Q: What does PBE give for Zr2CSn MAX phase (space group P63/mmc) (+1.6% uniaxial strain along [11-20])?
A: The volume is 18.3 Å³ per atom.

Q: What does AM05 give for TiTaVSi6 (space group P2) (-3% biaxial strain in the (001) plane)?
A: The volume is 12.8 Å³ per atom.

Task: estimate the MACE-MPA-0 (machine-learned potential) result for ordered Hf0.5Zr0.5O2 (space group Pc) (at 7.5 GPa).
Answer: volume 11.5 Å³ per atom

Task: estimate the AM05 result for LaTi2SbO6 (space group Cm).
Answer: volume 12.2 Å³ per atom

Q: What does PBE give for TaWCo (space group P3m1)?
A: The volume is 15.3 Å³ per atom.

Q: What does MACE-MPA-0 (machine-learned potential) give for Pb2Si (space group Imm2) (-0.75% uniaxial strain along [100])?
A: The volume is 33.7 Å³ per atom.

Task: estimate the PET-OMat-S (machine-learned potential) result for ordered Mg0.25Cd0.75O (space group P3m1).
Answer: volume 15.9 Å³ per atom

Task: estimate the PBE+D3(BJ) result for NbSnS4 (space group C2/m) (+2.4% biaxial strain in the (100) plane).
Answer: volume 21.6 Å³ per atom

Experiment gives unstrained Co (P63/mmc) a volume of 11.08 Å³/atom (diffraction).
Q: What does r2SCAN give for hcp Co (+1.6% biaxial strain in the (0001) plane)?
A: The volume is 10.9 Å³ per atom.

In experiments on unstrained GdCo3B2 (P6/mmm), the volume is 11.29 Å³/atom (diffraction).
Q: What does PBEsol give for GdCo3B2 (space group P6/mmm) (+1.5% uniaxial strain along [0001])?
A: The volume is 10.6 Å³ per atom.

Q: What does PBE+U give for Na2MnSi2O6 (space group Fdd2)?
A: The volume is 13.8 Å³ per atom.

Q: What does PET-MAD-S 1.6+D3(BJ) (machine-learned potential) give for Zr4CAs4 (space group I4/mmm) (at 0.5 GPa)?
A: The volume is 25.7 Å³ per atom.

Task: estimate the PBEsol result for YLuSi2O7 (space group C2).
Answer: volume 12.6 Å³ per atom

Q: What does SevenNet-l3i5 (machine-learned potential) give for Fe2IrGa (space group Fm-3m)?
A: The volume is 13.6 Å³ per atom.

Task: estimate the PBE result for ordered Hf0.2Zr0.8N (space group R-3m).
Answer: volume 12.0 Å³ per atom

Q: What does PBEsol give for Ga5AlAs5P (space group P3m1)?
A: The volume is 22.2 Å³ per atom.

Q: What does LDA give for Ag2GaAlO4 (space group P-3m1)?
A: The volume is 11.2 Å³ per atom.

Q: What does CHGNet 0.3.0 (machine-learned potential) give for ScZr2C3 (space group I4/mmm)?
A: The volume is 13.1 Å³ per atom.

Q: What does rev-vdW-DF2 give for WSeTe (space group P-6m2) (+0.75% biaxial strain in the (0001) plane)?
A: The volume is 23.9 Å³ per atom.

Task: estimate the PBEsol result for ordered Ga0.6In0.4N (space group R-3m).
Answer: volume 10.7 Å³ per atom

Q: What does PBE+D3(BJ) give for GaBNP (space group P-6m2) (+2.4% uniaxial strain along [11-20])?
A: The volume is 15.1 Å³ per atom.

Q: What does PBEsol give for TaRuN2 (space group P63/mmc)?
A: The volume is 10.2 Å³ per atom.

Q: What does PET-MAD-S 1.6 (machine-learned potential) give for Sc2AlN3 (space group C2/m)?
A: The volume is 10.4 Å³ per atom.

Q: What does PBEsol give for NbW2Al6 (space group C222)?
A: The volume is 15.6 Å³ per atom.

Task: estimate the MACE-MPA-0 (machine-learned potential) result for Fe2CoNi (space group P3m1).
Answer: volume 11.6 Å³ per atom

Task: estimate the PBEsol result for Nb3WO8 (space group C2/m).
Answer: volume 11.5 Å³ per atom

Task: estimate the PBEsol result for Pt2NCl (space group P-4m2).
Answer: volume 15.0 Å³ per atom

Experiment gives Cu2O (Pn-3m) a volume of 12.96 Å³/atom (diffraction).
Task: estimate the PBE result for cuprite (Cu2O).
Answer: volume 13.4 Å³ per atom

In the lab, MgY (Pm-3m) shows a volume of 27.37 Å³/atom (diffraction).
Task: estimate the r2SCAN result for B2 MgY (space group Pm-3m).
Answer: volume 27.7 Å³ per atom

Q: What does PET-MAD-S 1.6 (machine-learned potential) give for HfTiSi2 (space group P21/m)?
A: The volume is 15.9 Å³ per atom.

Task: estimate the LAK result for Mg2Zn2S3Se (space group P3m1) (remark: doubtful: the cell isn't fully relaxed).
Answer: volume 22.4 Å³ per atom

Q: What does SevenNet-l3i5 (machine-learned potential) give for Sr3GaNbO7 (space group I4mm)?
A: The volume is 14.2 Å³ per atom.